chalcopyrite CuInS2 [I-42d], -3% biaxial strain in the (001) plane by HSE06 → calculated smallest direct gap 1.191 eV [experiment: unstrained CuInS2 (chalcopyrite, I-42d): band gap 1.43 eV]
ZrCaF6 [Cmme] by HSE06 → calculated smallest direct gap 8.648 eV
GaBr2I [P63/mmc] by r2SCAN → calculated smallest direct gap 1.460 eV
Mg2YSbO6 [R3] by AM05 → calculated smallest direct gap 3.751 eV
wurtzite BP, (11-20) in-plane biaxial strain of +0.75% by MVS → calculated smallest direct gap 2.779 eV [experiment: BP (F-43m): smallest direct gap 4.25 eV (film, photo- and electroreflectance)]
Ga4PAs3 [P-4m2], in the Al4PAs3 lattice by HSE06 → calculated smallest direct gap 1.656 eV [experiment: Ga4PAs3 (alloy, F-43m): band gap 1.72 eV (film, photoluminescence)]
Cd2SnSiP4 [I-4], +1.2% biaxial strain in the (110) plane by HSE06 → calculated smallest direct gap 1.871 eV
Zn4CaSe5 [I-4m2] by HSE06 → calculated smallest direct gap 2.399 eV
In3BP4 [R3m] by HSE06 → calculated smallest direct gap 0.415 eV
rhombohedral AlLaO3, strained +1.5% in shear between [1-100] and [11-20] by GW (G0W0@HSE06) → calculated smallest direct gap 5.473 eV [experiment: unstrained AlLaO3 (R-3c): band gap 5.6 eV (single crystal, optical measurement)]
ZnLiKTe2 [P3m1] by HSE06 → calculated smallest direct gap 1.683 eV
HgCdS2 [P3m1] by HSE12 → calculated smallest direct gap 1.395 eV